Simulation summary

Crystal  Symmetry  System  Method  Computed direct band gap [eV]  experiment
In2Ag2GeSe6  Cc  -  r²SCANh  1.47  band gap = 1.55 eV (300 K, optical absorption edge)
LuN  Fm-3m  on the r2SCAN structure  DD-r²SCANH with spin-orbit coupling  1.38  smallest direct gap = 1.6 eV (optical interband edge)
Tl2TeI6  P21/c  geometry optimized at the r²SCAN+rVV10 level  CAM-B3LYP  4.46  optical gap = 1.47 eV (optical)
wolframite-type MgWO4  P2/c  on the r2SCAN structure  HSE  4.94  band gap = 4.06 eV (wolframite, direct, optical absorption)